DFT results

At the r2SCAN+rVV10 level, ordered In0.2Ga0.8N (Cm) (at 1.5 GPa) shows a conduction-band effective mass of 0.14 m_0.
According to PET-MAD-S 1.6 (machine-learned potential), ditantalum carbide (I4/mcm) has an E_form of -0.16 eV atom⁻¹. Experimentally, Ta2C (P-3m1) has a formation enthalpy of -200 kJ/mol (give or take 0.033, derived from data at 1,740 to 1,900 K, at 298 K, from equilibrium pressures of CO).
At the BLYP level, Pb5S2SeTe2 (R-3m) shows a theoretical band-gap energy of 0.70 eV.
According to r2SCAN, Ta2TiSiC4 (P3m1) (-2% biaxial strain in the (10-10) plane) has a c of 10.55 angstrom, a ρ of 7.996 g/cm³, an average nearest-neighbor distance of 1.979 angstrom, a distance from silicon to the closest atom in its first coordination shell of 1.878 angstrom, a maximum first-shell bond length around silicon of 2.003 angstrom and an ε_⊥ (normal to the (10-10) plane) of 1.969 %.